| compound | symmetry | functional | average volume per atom [A^3/atom] | expt. |
|---|---|---|---|---|
| monoclinic Cu2GeS3 | Cc, No. 9 | vdW-DF3-opt2 | 18 | - |
| Fe3Al2Si3O12 | Ia-3d | r2SCAN | 10 | volume = 9.57 Å³/atom (293 K, diffraction) |
| modified-fluorite RuO2 | - | LDA | 9 | RuO2 (P42/mnm): volume = 10.45 Å³/atom (diffraction) |
| spinel LiTi2O4 | Fd-3m | r²SCAN+rVV10 | 10 | volume = 10.55 Å³/atom (diffraction) |
| orthorhombic LaInO3 | - | BLYP | 15 | volume = 13.97 Å³/atom (295 K, diffraction) |
| A15 Nb3Sn | - | optB86b-vdW | 18 | volume = 18.64 Å³/atom (diffraction) |
| AlB2-type CrB2 | - | LAK | 8 | volume = 7.82 Å³/atom (diffraction) |
| LiEuPSe4 | Ama2 | HSE06+D3 | 24 | - |
| α-Dy2S3 | - | vdW-DF-cx | 21 | volume = 21.38 Å³/atom (diffraction) |
| orthorhombic PtSi | - | HSE06 | 15 | volume = 14.95 Å³/atom (diffraction) |
| B2 TiRu | Pm-3m | r²SCAN+D4 | 14 | volume = 14.42 Å³/atom (diffraction) |
| orthorhombic Ag2SO4 | Fddd | r2SCAN | 14 | volume = 13.40 Å³/atom (diffraction) |
| Mg3Cd | P63/mmc | r²SCAN+D4 | 21 | - |
| MgNb2O6 | Pbcn | HSE06+D3 | 11 | volume = 11.31 Å³/atom (diffraction) |
| rocksalt NaCl | Fm-3m, No. 225 | r²SCAN, at 300 K with vibrations | 23 | volume = 22.43 Å³/atom (diffraction) |
| Pb | Fm-3m | vdW-DF-cx | 30 | volume = 30.33 Å³/atom (diffraction) |